Calculated properties

Mg2SnSiN4 [I-4], +1% (001) biaxial strain by PBEsol → elastic strain energy 1.013 meV per atom, average in-plane stress (σxx + σyy)/2 (tensile > 0) 1.367 GPa
MoSe2 (molybdenum selenide), 2D form, uniaxially strained in-plane by -1.2%, normal to a shortest lattice vector by PBEsol → calculated energy gap 1.58 eV
InOH [Fddd] by HSE06 → calculated minimum vertical band gap 3.423 eV
bcc W by PBEsol → density 19.43 g cm⁻³, mean nearest-neighbour distance 2.733 Å, unit-cell parameter a 3.155 Å, mean bond length between the W site and its 8 nearest neighbours 2.733 Å [observed: density = 19.3 g/cm³ (cubic), a = 3.16 Å (powder, Debye-Scherrer X-ray diffraction)]
rocksalt ZrO [Fm-3m] by PBEsol → V/N 11.6 Å3/atom [observed: volume = 12.33 Å³/atom (diffraction)]
YCl (yttrium chloride) [Pm-3m] by r2SCAN+D3(BJ) → density 5.110 g cm⁻³, mean nearest-neighbour distance 2.972 Å, unit-cell parameter a 3.432 Å, minimum nearest-neighbour distance for Y 2.972 Å
ordered Zr0.5Ti0.5O2 [Cmmm], +0.8% (100) biaxial strain by PBE → elastic strain energy 2.069 meV per atom, average in-plane stress (σxx + σyy)/2 (tensile > 0) 3.770 GPa
ordered Ge2.5Si0.5N4 [F-43m], -1% (001) biaxial strain by HSE06@PBE → calculated minimum vertical band gap 3.103 eV
Ta7WC6Si2 [Cm] by PBE → ΔHf -0.33 eV atom⁻¹
LiMg2Zn intermetallic [Fm-3m] by MACE-MPA-0 (machine-learned potential) → bulk elastic modulus 34 GPa
Pb4C3Ge [P3m1] by LDA → density of states N(E) averaged over approximately EF ± 0.2 eV 0.324 states/eV per atom
Hg3AsSe4I [P63mc] by PBEsol → V/N 28.6 Å3/atom
ZnMn2Se4 [Fd-3m] by r²SCAN → total magnetic moment per atom 1.14 Bohr magnetons per atom
AlN (aluminum nitride) [P63/mmc], NiAs-type before relaxation by PBEsol → minimum optical phonon frequency ω_min at the Γ point (imaginary modes negative) 200.1 cm⁻¹, mean clamped-ion dielectric constant 5.288, long-wavelength refractive index n∞ averaged over polarisation directions 2.300 [observed: AlN (P63mc): electronic permittivity = 4.6, refractive index = 2.1]
Si2CGe [P-4m2] by PET-OMat-S (machine-learned potential) → ΔHf 0.29 eV atom⁻¹
Ba3GeS4 [Pm-3m] by MACE-MPA-0 (machine-learned potential) → GH 24.97 GPa, isotropic Young's modulus in the Voigt–Reuss–Hill (VRH) scheme 63.50 GPa, elastic stiffness coefficient c11 102.1 GPa, elastic stiffness coefficient c12 18.45 GPa, elastic stiffness coefficient c44 17.44 GPa, Poisson's ratio (Voigt–Reuss–Hill average) 0.272
CrNbN2 (chromium niobium nitride) [R-3m] by SevenNet-l3i5 (machine-learned potential) → V/N 9.7 Å3/atom
Cd4As2S [P3m1], ε_biax = -3% in the (0001) plane, all other strains zero by MACE-MPA-0 (machine-learned potential) → elastic strain energy 16.45 meV per atom, average in-plane stress (σxx + σyy)/2 (tensile > 0) -3.072 GPa
CaPbZrTiO6 [Pm], +3% biaxial strain in the (010) plane by PBEsol → unit-cell parameter a 4.466 Å, length of lattice vector b 3.826 Å, lattice constant c 8.088 Å, density 5.795 g cm⁻³, mean nearest-neighbour distance 2.012 Å, shortest center-to-vertex distance in the Ti coordination polyhedron 1.749 Å
InGa3Se3S [P3m1], +2% biaxial strain in the (0001) plane by r2SCAN+D3(BJ) → out-of-plane strain ε⊥ for the (0001) orientation -1.491 %
WSi4C5 [R3m] by PBEsol → V/N 10.8 Å3/atom
ordered Sn0.25Si0.75 [P3m1], uniaxial ε_[1-100] = +3.6%, ε⊥ = 0 by PBEsol (remark: without LO-TO splitting) → ω_max(Γ) 445 cm⁻¹
SmCo2Zn intermetallic [P63/mmc] by PBE → V/N 15.9 Å3/atom
CuZnCr4O8 (copper zinc chromium oxide) [I-4m2] by MACE-MPA-0 (machine-learned potential) (remark: doubtful) → bulk elastic modulus 157 GPa